DFT results

CaPtGa (Pnma), (010)-oriented surface, t$_{film}$ = 8.8 Å
functional: r2SCAN+rVV10+SOC
calculated bandgap: 0.00 eV

ordered NbAs$_{0.5}$P$_{0.5}$ (Pc), (010)-oriented surface, t$_{film}$ = 14.5 Å
functional: PBE
remark: doubtful: the gap is so narrow that the bands may be crossed or inverted
calculated bandgap: 0.04 eV

L12 Fe$_3$Pd (Pm$\bar{3}$m), (111)-oriented surface, t$_{film}$ = 4.3 Å
functional: PBE
calculated bandgap: 0.00 eV

BAs (P6$_3$/mmc), sheet, 4-layer slab
functional: HSE06
calculated bandgap: 0.38 eV
measured: bulk BAs (zincblende, F-43m): band gap = 1.82 eV

ordered In$_{0.5}$Ga$_{0.5}$Sb (P3m1), (11$\bar{2}$0)-oriented surface, t$_{film}$ = 8.9 Å
functional: LDA
calculated bandgap: 0.97 eV
measured: bulk In0.5Ga0.5Sb (alloy, F-43m): band gap = 0.34 eV

NaLaO2 (R-3m), (11-20) surface, 7.3 Å film
functional: HSE06@PBE
calculated bandgap: 3.72 eV

ordered AlAs$_{0.5}$P$_{0.5}$ (P2$_1$/m)
functional: PBEsol
calculated bandgap: 0.35 eV

CaCdF$_4$ (R$\bar{3}$m), (11$\bar{2}$0)-oriented surface, t$_{film}$ = 7.6 Å
functional: PBE+D4
calculated bandgap: 3.80 eV

ordered Hf$_{0.5}$Zr$_{0.5}$Se$_2$ (I$\bar{4}$m2), (100)-oriented surface, t$_{film}$ = 7.9 Å
functional: HSE06
remark: doubtful: the cell's symmetry or starting geometry may have kept it from a lower structure
calculated bandgap: 1.09 eV

ThN, (001) film, film thickness ~13 Å
functional: LDA
calculated bandgap: 0.00 eV

TaNbC (P3m1), (11$\bar{2}$0)-oriented surface, t$_{film}$ = 4.7 Å
functional: PBEsol
calculated bandgap: 0.00 eV

Ge2N2O (Cmc21)
functional: PBEsol
calculated bandgap: 2.76 eV

In2PSb (Cm)
functional: PBE0
remark: doubtful: the step to a band edge, which was taken from another method's bands, may not hold here
calculated bandgap: 0.00 eV

TlGaSeTe (P6$_3$mc), sheet, 1-layer
functional: PBE+D3+SOC
remark: doubtful: so small a gap may close between the k-points
calculated bandgap: 0.08 eV

ScAlO$_3$ (R3c)
functional: LAK
calculated bandgap: 5.53 eV

hexagonal Na$_3$Sb
functional: HSE06
calculated bandgap: 1.08 eV
measured: band gap = 1.1 eV (hexagonal, Na3As type, n-type)

CuIn$_4$ (Ccce), (110)-oriented surface, t$_{film}$ = 5.5 Å
functional: LDA
calculated bandgap: 0.00 eV

SnPS3 (R-3)
functional: LDA
calculated bandgap: 1.34 eV

PdAuSn$_2$ (P$\bar{3}$m1), (11$\bar{2}$0)-oriented surface, t$_{film}$ = 4.2 Å
functional: LDA
calculated bandgap: 0.00 eV

Rb$_2$S$_3$ (Cmc2$_1$), (100)-oriented surface, t$_{film}$ = 7.6 Å
functional: PBE
calculated bandgap: 1.64 eV

zinc-blende BeS, (110)-oriented surface, t$_{film}$ = 10.3 Å
functional: PBEsol
calculated bandgap: 2.79 eV
measured: bulk BeS (F-43m): band gap = 5.5 eV

Cu$_4$BiAs$_2$PS$_4$ (Pm)
functional: PBEsol
calculated bandgap: 0.00 eV

ordered In$_{0.5}$Al$_{0.5}$As (P3m1), (11$\bar{2}$0)-oriented surface, t$_{film}$ = 6.2 Å
functional: r2SCAN
calculated bandgap: 1.19 eV

Sc4InN5 (I4/mmm), (110) surface, 9.1 Å film
functional: HSE03
calculated bandgap: 1.75 eV

alpha-LiGaO$_2$
functional: WC
calculated bandgap: 4.00 eV
measured: LiGaO2 (Pna21): band gap = 5.2 eV

ordered Hf$_{0.5}$Zr$_{0.5}$S$_2$ (I$\bar{4}$m2)
functional: HSE06@PBE
calculated bandgap: 1.44 eV

InAlO$_3$ (R3m), (11$\bar{2}$0)-oriented surface, t$_{film}$ = 9.7 Å
functional: PBE+D3
calculated bandgap: 1.41 eV

ordered Ga$_{0.5}$Al$_{0.5}$Sb (P3m1)
functional: r2SCAN
calculated bandgap: 0.52 eV

NaMnP (P4/nmm), (100)-oriented surface, t$_{film}$ = 7.4 Å
functional: PBEsol
calculated bandgap: 0.00 eV

ilmenite CdSnO$_3$, (11$\bar{2}$0)-oriented surface, t$_{film}$ = 11.0 Å
functional: r2SCAN
calculated bandgap: 1.61 eV
measured: bulk CdSnO3 (ilmenite, R-3): band gap = 3.07 eV

In$_6$SbAs$_2$P$_3$ (P31m), (10$\bar{1}$0)-oriented surface, t$_{film}$ = 13.0 Å
functional: HSE06
calculated bandgap: 1.45 eV

ferroelectric LiTaO$_3$, (11$\bar{2}$0)-oriented surface, t$_{film}$ = 10.3 Å
functional: PBE0@PBE
calculated bandgap: 6.05 eV
measured: bulk LiTaO3 (R3c): band gap = 4.64 eV (optical absorption edge)